Computed values

At the r²SCAN level, Pt (platinum) (space group Fm-3m, #225) (+3% uniaxial strain along [001]) shows a density of states within about 0.2 eV of the Fermi energy of 1.753 states/eV per atom, an average electron speed at the Fermi level of 4.304 10⁵ m/s, a directionally averaged bare plasma frequency of 8.873 eV, an unscreened plasma energy in the basal plane of 8.899 eV, a bare c-axis plasma frequency ω_p,c of 8.821 eV and an orientationally averaged ρλ figure of merit of 3.677 10⁻¹⁶ Ω m². Measurements on unstrained Pt (Fm-3m) find a plasma energy of 5.1 eV. Measurements on unstrained Pt (fcc, Fm-3m) find a plasma energy of 5.15 eV (optical).
At the r²SCAN level, NiAs-type magnesium monosulfide (space group P63/mmc, #194) (remark: without LO-TO splitting) shows a highest-frequency Γ mode without LO–TO splitting of 416 1/cm. Experiment gives MgS (Fm-3m) a highest zone-centre phonon of 240 cm⁻¹ (infrared spectroscopy).